Computed values

Experiment gives EuAg (Pnma) a volume of 29.95 Å³/atom (diffraction). When intermetallic EuAg (No. 62) is calculated with r²SCAN, the volume per atom is 29 A^3/atom. When intermetallic Ru₂NiAl₃ (No. 123) (+0.8% uniaxial strain along [001]) is calculated with GGA-PBEsol, the volume per atom is 13 A^3/atom. We ran rev-vdW-DF2 on 3R-NbS2 (R3m) and found that its volume per atom is 19 A^3/atom. We ran r²SCAN on the calcium iridium zinc carbide Ca₂IrZnC (No. 123) (at 15 GPa) and found that its volume per atom is 17 A^3/atom. We ran HSE on Sc₄SbS₂ (No. 63) (-1.5% biaxial strain in the (001) plane) and found that its volume per atom is 20 A^3/atom. When MnNF (Pmn21) (at 8 GPa) is calculated with DFT-LDA, the volume per atom is 9 A^3/atom. When the calcium palladium chloride CaPdCl₆ (No. 166) is calculated with PET-OMat-S+D3(BJ) (machine-learned potential), the volume per atom is 28 A^3/atom. When Pb2SnZnS4 (Pm) (at 8 GPa) is calculated with r²SCAN, the volume per atom is 23 A^3/atom. When Zr₃VCN₃ (No. 123) is calculated with MACE-MPA-0 (machine-learned potential) (remark: not the ground state), the volume per atom is 12 A^3/atom. As measured, AlBO3 (R-3c) has a volume of 7.91 Å³/atom (diffraction). When calcite-type AlBO3 (R-3c) is calculated with HSE, the volume per atom is 8 A^3/atom. Experiment gives unstrained HgS (F-43m) a volume of 25.05 Å³/atom (diffraction). We ran r²SCAN on β-mercury sulfide (+1.5% biaxial strain in the (001) plane) and found that its volume per atom is 26 A^3/atom. When the calcium copper cadmium phosphide Ca₃Cu₂Cd₂P₄ (No. 164) is calculated with PET-OMAD-S (machine-learned potential), the volume per atom is 19 A^3/atom. We ran r²SCAN on In₂B₃P₄Sb (No. 8) and found that its volume per atom is 18 A^3/atom. As measured, Bi (R-3m) at ambient pressure has a volume of 35.38 Å³/atom (diffraction). When Bi (Pnma) (at 6 GPa) is calculated with optPBE-vdW, the volume per atom is 30 A^3/atom. When Cr3Au5 (Cmmm) (at 4 GPa) is calculated with PET-OMat-S (machine-learned potential) (remark: not the ground state), the volume per atom is 17 A^3/atom. We ran r²SCAN on BaZnGeS₄ (No. 11) and found that its volume per atom is 25 A^3/atom. When Mg₃PN₃ (No. 194) is calculated with PBEsol+D3(BJ), the volume per atom is 13 A^3/atom. We ran r²SCAN on intermetallic FeNi₉Zn₂ (No. 123) (at 7.5 GPa) and found that its volume per atom is 11 A^3/atom. We ran HSE on SrBiFeSnO6 (R3) (remark: not the ground state) and found that its volume per atom is 13 A^3/atom. When Ti2Ga3 (P4/m) is measured, the volume is 15.84 Å³/atom (diffraction). When intermetallic Ti₂Ga₃ (No. 63) is calculated with GGA-PBEsol, the volume per atom is 16 A^3/atom. When BaCuZn2 (Cmcm) is calculated with GGA-PBEsol, the volume per atom is 22 A^3/atom. Experiment gives C14H4S12 (P-1) at ambient pressure a volume of 15.67 Å³/atom (292 K, diffraction). We ran CHGNet 0.3.0+D3(BJ) (machine-learned potential) on C₁₄H₄S₁₂ (No. 2) (at 4 GPa) and found that its volume per atom is 12 A^3/atom. When Nb₆C₅N (No. 162) (-1.5% biaxial strain in the (0001) plane) is calculated with PET-OMAD-S (machine-learned potential), the volume per atom is 11 A^3/atom. As measured, InSb (F-43m) has a volume of 33.85 Å³/atom (diffraction). When rock salt indium antimonide is calculated with DFT-LDA, the volume per atom is 27 A^3/atom.